Simulation summary

Pt4O4SeS3 (P3m1) by vdW-DF-cx (remark: doubtful: the gap is so narrow that the bands may be inverted) → harmonic mean of the directional hole effective masses 0.446 mₑ
B31 nickel monosilicide, (100) surface plane, film thickness 10.4 Å by DFT (LDA) → work function Φ 5.06 eV [measured: NiSi (Pnma): work function = 4.84 eV (approximate value)]
ordered Cs0.5Rb0.5GaS2 (C2, monoclinic) by PBE+D3 → formation energy referenced to the C2/c phases of CsGaS2 and RbGaS2 3.942 meV atom⁻¹
BaAgBi (P63/mmc, hexagonal) by DFT-PBEsol → volume per atom 31.9 Å^3/atom [measured: volume = 32.39 Å³/atom (diffraction)]
zinc metastannate (C2/m, monoclinic), substitutional bismuth impurity at the zinc site, sublattice concentration 1/6 by PBEsol+D3(BJ) → calculated width of the largest electronic gap close to EF 1.628 eV, calculated energy gap between occupied and unoccupied states 0.000 eV [measured: ZnSnO3 (phase not stated): band gap = 3.5 eV (1e+20 carriers per cm³)]
ordered W0.5Mo0.5STe (Cm, monoclinic), two-dimensional structure, 3-layer stack by rev-vdW-DF2 → conduction band minimum below the vacuum level 4.10 eV
ordered Ge1.5Si1.5N4 (Pm, monoclinic), neutral nitrogen vacancy (site 6 of 8), 28-atom supercell by rVV10 (remark: doubtful) → net spin magnetic moment per cell 0.167 Bohr magnetons, largest local spin magnetic moment μ_spin 0.039 Bohr magnetons
GeBiInTe4, Pb substituting for Bi in a sheet, under +1% of biaxial strain in its plane, 1 in 4 by DFT-PBE (remark: doubtful) → work function Φ 5.09 eV
2H-tin disulfide (P-3m1, trigonal), two-dimensional structure, 1 layer thick by DFT (r2SCAN) → conduction band minimum below the vacuum level 5.33 eV [measured: SnS2 (P-3m1): electron affinity = 4.16 eV (single crystal, 300 K, slight surface contamination, possible band bending, XPS and IPES)]
Mg3ZnF8 (C2/m), Na substituting for Mg (site 2 of 2), 16.7% Na by mBJ → net spin magnetic moment per cell 1 Bohr magnetons, largest local spin magnetic moment μ_spin 0.278 Bohr magnetons
Fe4TeSeO12 (Cmmm, orthorhombic) by SevenNet-0 (machine-learned potential) → compression modulus 158 GPa
ordered Al0.75Ga0.25N (Pm-3m, cubic), substitutional oxygen impurity at the nitrogen site (next to 6 Al), sublattice concentration 1/16 by hybrid DFT (HSE06) (remark: doubtful) → net spin magnetic moment per cell 0.000 Bohr magnetons, largest local spin magnetic moment μ_spin 0.000 Bohr magnetons
CdZnPF (P-6m2, hexagonal), (11-20) surface plane, film thickness 4.0 Å by revPBE → conduction band minimum below the vacuum level 3.59 eV
vanadium dioxide(B), (100) surface plane, film thickness 5.7 Å by DFT-PBE → electronic density of states near the Fermi level (within about 0.4 eV) 0.299 states/eV per atom, electron spin polarization in an energy window around EF 93.91 %, largest local spin magnetic moment μ_spin 0.744 Bohr magnetons
LiCuO (I4/mmm, tetragonal) by DFT-PBE → volume per atom 11.7 Å^3/atom [measured: volume = 11.50 Å³/atom (diffraction)]
Mg2Sn2As3 (R3m, rhombohedral), neutral antisite magnesium on the tin sublattice (6-fold site), 28-atom supercell by DFT-PBEsol → electronic density of states near the Fermi level (within about 0.4 eV) 0.352 states/eV per atom
Sr2LaRuO6 (R-3, rhombohedral), substitutional hafnium impurity at the lanthanum site, sublattice concentration 1/4 by DFT-PBE (remark: not the ground state; doubtful) → net spin magnetic moment per cell 11 Bohr magnetons
C3Si5 (R3m, rhombohedral), (11-20) surface plane, film thickness 7.9 Å by DFT-PBE → work function Φ 4.74 eV
ordered GaTe0.375Se0.125S0.5, two-dimensional structure by DFT (LDA) (remark: doubtful) → conduction band minimum below the vacuum level 4.29 eV
ZrB12 (Fm-3m), (001) surface, 11.1 Å film by PET-MAD-S 1.6 (machine-learned potential) → surface energy σ 3.73 J m-2
rock-salt tin(II) telluride by DFT (r2SCAN) → a 6.370 Å [measured: a = 6.328 Å]
SrPt2 (Fd-3m, cubic) by SCAN → electronic density of states near the Fermi level (within about 0.4 eV) 0.549 states/eV per atom
ordered AlAs0.5Sb0.5 (P1, triclinic), neutral antisite antimony on the aluminum sublattice (site 4 of 6), 24-atom supercell, elemental reference states by MACE-MPA-0 (machine-learned potential) → formation energy E_f 1.29 eV
fcc La (Fm-3m), Li substituting for La, 1 in 27 by DFT (r2SCAN) (remark: doubtful: the cells may differ in a second way, such as a distortion that only some of them made, so their differences needn't come from the stated change) → a 5.258 Å, average distance from the dopant site to its 12 nearest neighbors 3.762 Å, change in cell volume per atom -0.961 %
Li3Ga2 (R-3m, rhombohedral), (0001) surface plane, film thickness 13.8 Å by DFT-PBE → work function Φ 4.27 eV
germanium carbide, two-dimensional structure by PBE+SOC → ionization energy 4.82 eV
MoSTe (P3m1, trigonal), two-dimensional structure, 2-layer stack by PBE+D3(BJ) (remark: doubtful) → conduction band minimum below the vacuum level 5.76 eV
Ru3RhCo2Al6 (P2/m) by MACE-MPA-0 (machine-learned potential) (remark: without LO-TO splitting) → ω_max(Γ) 367 1/cm
B2NP (P3m1, trigonal), (11-20) surface plane, film thickness 10.1 Å by hybrid DFT (HSE06) → calculated minimum vertical band gap 1.571 eV
B2SbAs (P-4m2, tetragonal), substitutional silicon impurity at the antimony site, sublattice concentration 1/8 by PBE+D3(BJ) (remark: doubtful: it includes the strain energy of another functional's geometry) → substitutional energy -0.65 eV
FeNiB2 (Pmc21, orthorhombic), (010) surface plane, film thickness 7.8 Å by DFT (LDA) (remark: doubtful) → electronic density of states near the Fermi level (within about 0.2 eV) 0.752 states/eV per atom
TaNbAsP (Imm2), (010) surface, 6.8 Å film by DFT-PBE → surface energy σ 2.39 J m-2